Calculated properties

With PET-OMat-S (machine-learned potential), we obtain for TaPd₂Au in I4/mmm an elastic constant C44 of 84.37 GPa, a Poisson's ratio (Hill average) of 0.347, a longitudinal speed of sound in a polycrystal of 4.357 km/s, a transverse speed of sound in a polycrystal of 2.111 km/s and an elastic Debye temperature of 279.4 K.
With PET-OMat-S (machine-learned potential), we obtain for chalcopyrite CuGaS2 in I-42d an elastic constant C44 of 48.81 GPa, a Poisson's ratio (Hill average) of 0.298, a longitudinal speed of sound in a polycrystal of 5.344 km/s, a transverse speed of sound in a polycrystal of 2.868 km/s and an elastic Debye temperature of 356.6 K. Experiment gives CuGaS2 (I-42d) a Debye temperature of 356 K (limit T to 0 K).
Calculations on Ni₇Pt₂ in P6̄2m with EAM (force field) yield an elastic constant C44 of 20.39 GPa, a Poisson's ratio (Hill average) of 0.394, a longitudinal speed of sound in a polycrystal of 4.309 km/s, a transverse speed of sound in a polycrystal of 1.804 km/s and an elastic Debye temperature of 268.7 K.
Calculations on HgCd₂S₂Se in P3m1 with GGA-PBEsol yield an elastic constant C44 of 13.86 GPa, a Poisson's ratio (Hill average) of 0.374, a longitudinal speed of sound in a polycrystal of 3.625 km/s, a transverse speed of sound in a polycrystal of 1.627 km/s and an elastic Debye temperature of 184.0 K.
Calculations on In4PSb3 in I-42m (on the lattice of In4AsSb3) with r²SCAN yield an elastic constant C44 of 31.47 GPa, a Poisson's ratio (Hill average) of 0.260, a longitudinal speed of sound in a polycrystal of 3.760 km/s, a transverse speed of sound in a polycrystal of 2.142 km/s and an elastic Debye temperature of 220.0 K.
With PET-OMat-S (machine-learned potential), we obtain for In₃PAs₂ in P3̄m1 an elastic constant C44 of 32.32 GPa, a Poisson's ratio (Hill average) of 0.359, a longitudinal speed of sound in a polycrystal of 3.561 km/s, a transverse speed of sound in a polycrystal of 1.669 km/s and an elastic Debye temperature of 197.0 K.
With MACE-MPA-0 (machine-learned potential), we obtain for gallium monoarsenide (GaAs) in P6₃/mmc (at the lattice parameters of AlAs) an elastic constant C44 of 38.49 GPa, a Poisson's ratio (Hill average) of 0.369, a longitudinal speed of sound in a polycrystal of 4.621 km/s, a transverse speed of sound in a polycrystal of 2.105 km/s and an elastic Debye temperature of 266.9 K. In the lab, unstrained GaAs (F-43m) shows a Poisson's ratio of 0.24, a longitudinal speed of sound of 5.24 km/s and a transverse speed of sound of 3.35 km/s (single crystal, 300 K, piezoelectrically active shear mode). In the lab, unstrained GaAs (zinc blende, F-43m) shows a Debye temperature of 360 K (calorimetric).
Calculations on CdSe in R3m with PET-MAD-S 1.6 (machine-learned potential) yield an elastic constant C44 of 13.43 GPa, a Poisson's ratio (Hill average) of 0.351, a longitudinal speed of sound in a polycrystal of 3.550 km/s, a transverse speed of sound in a polycrystal of 1.700 km/s and an elastic Debye temperature of 185.5 K. As measured, CdSe (P63mc) has a Poisson's ratio of 0.37, a longitudinal speed of sound of 3.57 km/s (single crystal, low temperature, resonant Brillouin scattering) and a Debye temperature of 182 K. As measured, CdSe (hexagonal, class 6mm, P63mc) has a transverse speed of sound of 1540 m/s (piezoelectrically stiffened shear mode v4D).
With PET-MAD-S 1.6+D3(BJ) (machine-learned potential), we obtain for CsK₂Cl₃ in P3̄m1 an elastic constant C44 of 15.86 GPa, a Poisson's ratio (Hill average) of 0.276, a longitudinal speed of sound in a polycrystal of 3.466 km/s, a transverse speed of sound in a polycrystal of 1.929 km/s and an elastic Debye temperature of 197.9 K.
Calculations on dicalcium stannate (Ca₂SnO₄) in I4/mmm (P = 16 GPa) with PET-MAD-S 1.6 (machine-learned potential) yield an elastic constant C44 of 60.59 GPa, a Poisson's ratio (Hill average) of 0.317, a longitudinal speed of sound in a polycrystal of 7.913 km/s, a transverse speed of sound in a polycrystal of 4.094 km/s and an elastic Debye temperature of 588.4 K.
With GGA-PBEsol, we obtain for Mn₅Pb₂Al in I4/mmm an elastic constant C44 of 42.37 GPa.
With MACE-MPA-0 (machine-learned potential), we obtain for Ni₂CuAl₄ in R3̄m an elastic constant C44 of 33.97 GPa, a Poisson's ratio (Hill average) of 0.366, a longitudinal speed of sound in a polycrystal of 5.268 km/s, a transverse speed of sound in a polycrystal of 2.420 km/s and an elastic Debye temperature of 327.0 K.
With SevenNet-l3i5 (machine-learned potential), we obtain for BaLaTi₂O₅ in P4/mmm an elastic constant C44 of 55.60 GPa, a Poisson's ratio (Hill average) of 0.286, a longitudinal speed of sound in a polycrystal of 6.000 km/s, a transverse speed of sound in a polycrystal of 3.282 km/s and an elastic Debye temperature of 455.0 K.
Calculations on In₄PBi₂Sb in I4̄ with PET-OMAD-S (machine-learned potential) yield an elastic constant C44 of 23.54 GPa, a Poisson's ratio (Hill average) of 0.310, a longitudinal speed of sound in a polycrystal of 3.176 km/s, a transverse speed of sound in a polycrystal of 1.666 km/s and an elastic Debye temperature of 172.2 K.
Calculations on Ta₂MnRu in P4/mmm with PET-OMat-S (machine-learned potential) yield an elastic constant C44 of 77.33 GPa, a Poisson's ratio (Hill average) of 0.358, a longitudinal speed of sound in a polycrystal of 4.927 km/s, a transverse speed of sound in a polycrystal of 2.316 km/s and an elastic Debye temperature of 313.7 K.
Calculations on UCuSb in P6₃/mmc with MACE-MPA-0 (machine-learned potential) (remark: doubtful: the cell is unstable against strain in DFT) yield an elastic constant C44 of 55.84 GPa and a Poisson's ratio (Hill average) of 0.362.
With PET-OMat-S (machine-learned potential), we obtain for InB₆As₇ in R3 an elastic constant C44 of 77.20 GPa, a Poisson's ratio (Hill average) of 0.194, a Vickers hardness (empirical estimate) of 12.58 GPa, a longitudinal speed of sound in a polycrystal of 6.425 km/s, a transverse speed of sound in a polycrystal of 3.959 km/s and an elastic Debye temperature of 519.2 K.
With PET-OMAD-S (machine-learned potential), we obtain for Nb₂Rh₂AlSb in I4̄2d an elastic constant C44 of 83.70 GPa, a Poisson's ratio (Hill average) of 0.299, a longitudinal speed of sound in a polycrystal of 5.923 km/s, a transverse speed of sound in a polycrystal of 3.170 km/s and an elastic Debye temperature of 399.5 K.
With PET-MAD-S 1.6 (machine-learned potential), we obtain for MgAu₅Ag₂ in I4/mmm an elastic constant C44 of 33.33 GPa, a Poisson's ratio (Hill average) of 0.390, a longitudinal speed of sound in a polycrystal of 3.078 km/s, a transverse speed of sound in a polycrystal of 1.308 km/s and an elastic Debye temperature of 169.3 K.
Calculations on HgZn5Se4Te2 in P31m with SevenNet-l3i5 (machine-learned potential) yield an elastic constant C44 of 16.06 GPa, a Poisson's ratio (Hill average) of 0.333, a longitudinal speed of sound in a polycrystal of 3.611 km/s, a transverse speed of sound in a polycrystal of 1.807 km/s and an elastic Debye temperature of 201.9 K.
Calculations on mercury(II) selenide (HgSe) in P6₃mc (at the lattice parameters of HgS) with Stillinger-Weber (force field) yield an elastic constant C44 of 17.20 GPa, a Poisson's ratio (Hill average) of 0.379, a longitudinal speed of sound in a polycrystal of 3.250 km/s, a transverse speed of sound in a polycrystal of 1.434 km/s and an elastic Debye temperature of 164.5 K. In the lab, unstrained HgSe (F-43m) shows a Poisson's ratio of 0.361 (isotropic average of measured elastic constants). In the lab, unstrained HgSe (zincblende, F-43m) shows a Debye temperature of 151 K (from elastic constants, low-temperature limit).
Calculations on AgCu₂PTe₄ in I4̄2m with WC yield an elastic constant C44 of 25.47 GPa, a Poisson's ratio (Hill average) of 0.364, a longitudinal speed of sound in a polycrystal of 3.752 km/s, a transverse speed of sound in a polycrystal of 1.736 km/s and an elastic Debye temperature of 193.8 K.
With MACE-MPA-0 (machine-learned potential), we obtain for Hf₂NiAl₃ in R3̄m an elastic constant C44 of 81.93 GPa, a Poisson's ratio (Hill average) of 0.239, a longitudinal speed of sound in a polycrystal of 5.332 km/s, a transverse speed of sound in a polycrystal of 3.123 km/s and an elastic Debye temperature of 405.9 K.
Calculations on NiPdAu₇ in P3̄1m with PET-OMat-S (machine-learned potential) yield an elastic constant C44 of 21.68 GPa, a Poisson's ratio (Hill average) of 0.431, a longitudinal speed of sound in a polycrystal of 3.183 km/s, a transverse speed of sound in a polycrystal of 1.112 km/s and an elastic Debye temperature of 146.7 K.